The Mössbauer hyperfine parameters of 121Sb in Ca3In2Sb4 [#58] was studied in r²SCAN+rVV10, where its mean isomer shift against InSb equals 0.64 mm/s.

Within r²SCAN, TiNbP [#62] is found to have a colour CIELAB (L*) of 79, a colour CIELAB (a*) of -1, a colour CIELAB (b*) of 5 and a colour CIELAB (C*) of 5.

RbTe2O6 [Fd-3m] was studied in r²SCAN, where its interband ε2 (0.5 eV) equals 13, its interband ε2 (0.75 eV) equals 13, its interband ε2 (1 eV) equals 18, its interband ε2 (1.25 eV) equals 8.2, its interband ε2 (1.5 eV) equals 3.0 and its interband ε2 (2 eV) equals 0.64.

rocksalt lead(II) selenide [#225] was studied in r²SCAN+rVV10, where its shear modulus equals 30.5 GPa, its Young's modulus equals 77.1 GPa, its Poisson ratio equals 0.26, its density equals 8.21 g/cm³, its hydrostatic bulk modulus equals 54.4 GPa and its universal anisotropy index equals 2.2. Measurements on it find a shear modulus of 26.2 GPa (isotropic average of measured elastic constants), a Young's modulus of 65.2 GPa (300 K, from measured sound speeds, ultrasonic pulse-echo), a Poisson's ratio of 0.29 (rock salt, ultrasonic sound velocity), a density of 8.15 g/cm³ (cubic) and a bulk modulus of 54 GPa (cubic, from single-crystal elastic constants).